Calculated properties

When VTiCN (space group #160) is calculated with AM05, the volume is 9.1 Å³ per atom.
We ran PET-OMAD-S (machine-learned potential) on BiCuSeO (space group #129) ((001) biaxial strain, ε = -0.75%) and found that its energy relative to the unstrained cell is 0.841 meV/atom and its mean in-plane stress, positive in tension is -1.076 GPa.
When Ba3Pd3Zn3GaSi2 (space group #8) is calculated with r2SCAN, the volume is 23.8 Å³ per atom.
When the lead manganese fluoride PbMnF6 (space group #148) is calculated with PBEsol (remark: without LO-TO splitting), the highest zone-center phonon frequency is 587 cm⁻¹.
We ran PBEsol on the barium gold silicide BaAu3Si (space group #107) and found that its lowest optical phonon at the zone centre (negative if imaginary) is 15.49 cm⁻¹.
When CdZn2Se2S (space group #9) is calculated with SCAN (remark: doubtful: it includes the strain energy of another functional's geometry), the energy of mixing from CdZn2Se3 and CdZn2S3 in the Cc structure is 1.205 meV/atom.
When C40 chromium disilicide (space group #180) (uniaxial strain ε = -1.2% along [0001]) is calculated with PBEsol (remark: without LO-TO splitting), the highest zone-center phonon frequency is 493 cm⁻¹. When CrSi2 (P6222) is measured, the highest zone-centre phonon is 456 cm⁻¹ (the highest Raman-active mode, at 295 K, by Raman spectroscopy, on a single crystal).
When Rb2Ca2AsSb (space group #99) is calculated with AFQMC, the cohesive energy is 2.792 eV/atom.
We ran SCAN+rVV10 on Sb2InGaS6 (space group R3) and found that its hole mass (harmonic mean over directions) is 0.651 m_e.
When Sr2CdAu intermetallic (space group #38) is calculated with HSEsol, the density of states within about 0.2 eV of the Fermi level is 0.594 states/eV per atom and the mean Fermi velocity is 4.744 10⁵ m/s.
When scandium oxychloride (ScOCl) (space group #59) is calculated with HSE12, the computed band gap is 6.52 eV.
We ran MACE-MPA-0 (machine-learned potential) on Y3PtZn2 (space group P4/mmm) and found that its lowest optical phonon at the zone centre (negative if imaginary) is 59.97 cm⁻¹.
When LuInOSe2 (space group #129) is calculated with r²SCAN+D3(BJ)-ATM (remark: doubtful), the mean electron effective mass is 0.17 electron masses.
We ran PET-MAD-S 1.6 (machine-learned potential) on Au3CuAg2 intermetallic (space group #12) ([010] axis strained by +3%, remaining dimensions unchanged) and found that its energy relative to the unstrained cell is 5.779 meV/atom and its uniaxial stress, positive in tension is 3.593 GPa.
We ran r²SCAN+D3(BJ) on C2HgN2S2 (space group #12) (at a pressure of 0.5 GPa) and found that its volume is 18.8 Å³ per atom. In experiments on C2HgN2S2 (C2/m) at ambient pressure, the volume is 20.12 Å³/atom (diffraction).
We ran PBEsol+DMFT on LiMn3S4F2 (space group #164) (uniaxial strain ε = -1% along [11-20]) and found that its largest lasting moment of a d shell in the paramagnet is 4.636 μB and its largest instantaneous moment of a d shell is 4.674 μB.
We ran TM on MgZnGe2As4 (space group I-4) and found that its computed band gap is 0.70 eV.
When Sc2Al2GeO8 (space group C2/m) is calculated with r2SCAN, the volume is 10.5 Å³ per atom.
When WRuIr2 intermetallic (space group #123) (keeping the WRuNi2 lattice) is calculated with HISS, the density of states within about 0.2 eV of the Fermi level is 0.244 states/eV per atom and the mean Fermi velocity is 8.745 10⁵ m/s.
We ran HSE06 on the lanthanum copper iridium phosphide LaCuIrP2 (space group #119) and found that its volume is 16.5 Å³ per atom.
When the magnesium silver gallium telluride Mg2AgGaTe4 (space group #121) is calculated with LDA (remark: without LO-TO splitting), the highest zone-center phonon frequency is 269 cm⁻¹.
When the gallium aluminum arsenide GaAl2As3 (space group #156) ((10-10) biaxial strain, ε = +2%) is calculated with GFN1-xTB (tight binding), the volume is 23.0 Å³ per atom.
We ran HSE12 on Ir3Mg intermetallic (space group #65) and found that its density of states within about 0.2 eV of the Fermi level is 0.462 states/eV per atom and its mean Fermi velocity is 7.113 10⁵ m/s.
When Na2Li2Cl3Br (space group #123) is calculated with PBEsol, the hole mass (harmonic mean over directions) is 1.171 m_e, the shear modulus (Hill average) is 17.14 GPa, the Young's modulus (Hill average) is 42.73 GPa, the highest zone-centre vibration of the computed cell is 234.5 cm⁻¹, the Poisson's ratio (Hill average) is 0.247 and the longitudinal speed of sound in a polycrystal is 4.510 km/s.
We ran MACE-MPA-0+D3(BJ) (machine-learned potential) on platinum(IV) sulfide (PtS2) (space group #166) ((0001) biaxial strain, ε = -1.2%) and found that its energy relative to the unstrained cell is 3.511 meV/atom and its mean in-plane stress, positive in tension is -2.528 GPa.
We ran evGW0@PBEsol on tetragonal potassium azide (space group #140) (uniaxial strain ε = -3% along [100]) and found that its computed smallest direct gap is 7.539 eV.
We ran BEEF-vdW on the nickel tungsten telluride NiWTe (space group #156) and found that its bulk modulus is 95 GPa.
We ran HSE06 on CsKSbF6 (space group #156) and found that its bulk modulus is 18 GPa.
We ran MEAM (force field) on AlN (space group Fm-3m) (-3.6% biaxial strain in the (001) plane) and found that its energy relative to the unstrained cell is 43.48 meV/atom and its mean in-plane stress, positive in tension is -24.80 GPa.
When the cesium potassium zirconium fluoride CsKZrF6 (space group #149) is calculated with HSE06, the computed band gap is 8.91 eV.
We ran SCAN on CuAl intermetallic (space group #59) (keeping the AgAl lattice) and found that its computed band gap is 0.00 eV. Experiment gives unstrained CuAl (C2/m) a band gap of 0 eV (metallic, no gap).
We ran LDA on Rb2Pt intermetallic (space group #225) and found that its bulk modulus is 22 GPa.